Simulation summary

| Compound | Symmetry | System | Functional | Remark | Result | experimental value |
|---|---|---|---|---|---|---|
| orthorhombic Mg5ZnO6 | Amm2 | - | DFT (r2SCAN) | - | average volume per atom 11.0 Å3/atom | - |
| MgCdTe2 | R3m | - | DFT-PBE | - | G_VRH 12.84 GPa; E_VRH 34.28 GPa; elastic stiffness constant C11 55.65 GPa; elastic stiffness constant C12 26.53 GPa; elastic stiffness constant C13 22.72 GPa | - |
| orthorhombic MgZnHgTe3 | Imm2 | +2% biaxial (001) strain at constant perpendicular cell length | SevenNet-l3i5+D3(BJ) (machine-learned potential) | - | strain energy per atom 6.714 meV/atom; half-trace of the in-plane stress tensor (compression negative) 1.598 GPa | - |
| cubic PbGe | F-43m | - | PET-OMAD-S (machine-learned potential) | - | G_VRH 10.57 GPa; E_VRH 29.08 GPa; elastic stiffness constant C11 45.65 GPa; elastic stiffness constant C12 35.62 GPa; elastic stiffness constant C44 17.33 GPa | - |
| bcc Ag | - | - | DFT-PBEsol | doubtful | density of states within about 0.2 eV of the Fermi energy 0.283 states/eV per atom | - |
| cubic PtP2 | Pa-3 | lattice parameters set to PtAs2 values | MACE-MPA-0 (machine-learned potential) | - | bulk modulus K 70 GPa | - |
| rhombohedral HfTi2Ta2N5 | R3m | - | LAK | doubtful: it includes the strain energy of another functional's geometry | ΔEf -1.43 eV atom⁻¹ | - |
| trigonal VMo2CrN4 | P-3m1 | - | DFT (LDA) | - | average volume per atom 8.9 Å3/atom | - |
| orthorhombic Ba3Ti2O7 | Fmm2 | - | hybrid DFT (HSE06) | - | calculated bandgap energy 3.59 eV | - |
| monoclinic ordered Hf0.5Zr0.5O2 | Pc | +1% biaxial strain parallel to (010) | HSE06@PBE | - | calculated bandgap energy 5.76 eV | - |
| TaV2 Laves phase | Fd-3m | -4.5% biaxial (001) strain at constant perpendicular cell length | DFT-PBEsol | - | density of states within about 0.2 eV of the Fermi energy 1.081 states/eV per atom; strain energy per atom 95.00 meV/atom; half-trace of the in-plane stress tensor (compression negative) -25.73 GPa | - |
| IrCo2 | P3m1 | -1% uniaxial strain along [1-100] | DFT-PBE | - | density of states within about 0.4 eV of the Fermi energy 1.155 states/eV per atom; maximum atom-resolved spin moment 1.713 Bohr magnetons; strain energy per atom 1.460 meV/atom; uniaxial tensile stress (negative in compression) -3.767 GPa | - |
| CoAlCu2 | P4mm | - | DFT-PBEsol | - | average volume per atom 11.5 Å3/atom | - |
| orthorhombic Pb2ZrTiO6 | Pmm2 | [100] axis strained uniaxially by -0.75% | DFT-PBEsol | - | average volume per atom 13.6 Å3/atom | - |
| hexagonal InAlGe | P6_3/mmc | - | PET-OMat-S (machine-learned potential) | doubtful: it relaxed to a cell whose proportions differ from the given one's by over 8% | min. optical phonon freq. at Γ (imag. as negative) -91.14 cm⁻¹ | - |
| hexagonal ordered AlSe0.5S0.5 | P-6m2 | lattice parameters set to Ga2SeS values | PBEsol+D3 | - | calculated bandgap energy 0.95 eV | - |
| Ba2SnSi2O8 | P4bm | - | DFT (LDA) | doubtful | hole effective mass mh* harmonically averaged over directions 5.186 m₀ | - |
| rhombohedral Tl3AsSe3 | R3m | - | DFT-PBE | - | average volume per atom 31.8 Å3/atom | volume 28.50 Å³/atom (diffraction) |
| Ba2ZrTe4 | I4/mmm | - | PET-OMat-S (machine-learned potential) | - | elastic stiffness constant C44 9.08 GPa | - |
| tetragonal Ba2ZrSnO6 | P4/mmm | +2.4% biaxial strain parallel to (110) | DFT-PBEsol | doubtful | hole effective mass mh* harmonically averaged over directions 1.202 m₀ | - |
| TiCo2Al | P4/mmm | - | DFT-PBE | - | cell parameter a 4.108 Å; lattice parameter c 2.939 Å; ρ_calc 6.453 g/cm^3; average distance from each atom to its closest neighbor 2.525 Å | - |
| GaSBr | - | two-dimensional crystal | DFT-PBEsol | - | valence band maximum below the vacuum level 6.29 eV | - |
| tetragonal LiCu3 | I4/mmm | - | DFT-PBEsol | - | density of states within about 0.2 eV of the Fermi energy 0.299 states/eV per atom; mean magnitude of the group velocity on the Fermi surface 8.904 10⁵ m/s | - |
| tetragonal Ca3MnReSe7 | I4mm | - | DFT-PBEsol | - | average volume per atom 23.9 Å3/atom | - |